How well do first-principles methods describe high-pressure orthorhombic FeP4?

Density: expt.: 4.22 g/cm³ (orthorhombic high-pressure (p), 298 K, X-ray density) | calculated: DFT (PBE) 4.2 g/cm³; r2SCAN+rVV10 4.27 g/cm³; HSE06 hybrid DFT 4.286 g/cm³; r2SCAN meta-GGA 4.24 g/cm³
Volume: expt.: 14.13 Å³/atom (diffraction) | calculated: DFT (PBEsol) 13.73 Å³/atom; SevenNet-0 (machine-learned potential) 14.21 Å³/atom; BLYP 15.41 Å³/atom; LAK 14.56 Å³/atom; r2SCAN meta-GGA 14.08 Å³/atom; DFT-LDA 13.61 Å³/atom; HSE06 hybrid DFT 13.93 Å³/atom; PET-OMat-S (machine-learned potential) 14.15 Å³/atom; DFT (PBE) 14.21 Å³/atom; LDA+U 13.55 Å³/atom; OFR2 14.02 Å³/atom; r2SCAN+rVV10 13.97 Å³/atom; MACE-MPA-0 (machine-learned potential) 13.9 Å³/atom